formula & space group & case & functional & computed smallest direct gap [eV] & measured \\
\hline
PtAs2 & Pa-3 & - & HSE06@PBE & 1.421 & - \\
CdPbSeTe & R3m, No. 160 & - & mBJ & 1.428 & - \\
zinc-blende CuBr & - & [111] axis strained uniaxially by +2% & PBE+D3(BJ) & 0.947 & unstrained CuBr (cubic, F-43m): band gap 2.94 eV (300 K, direct) \\
WSeTe & P-6m2 & - & HSE06 hybrid DFT & 1.085 & - \\
SrLiP & P6̄2m, No. 189 & - & GW (G₀W₀@PBE) & 2.170 & - \\
ordered Hg₀.₂Zn₀.₈Se₀.₈Te₀.₂ & Imm2, No. 44 & (001) in-plane biaxial strain of +2.4% & r2SCAN meta-GGA & 0.835 & - \\
B1 AlN & - & - & DFT (PBE) & 5.405 & AlN (F-43m): smallest direct gap 5.93 eV (film, spectroscopic ellipsometry) \\
TaYO₄ & P2₁, No. 4 & - & DFT (PBE) & 3.357 & TaYO4 (C2/c): band gap 5.0 eV (transmittance) \\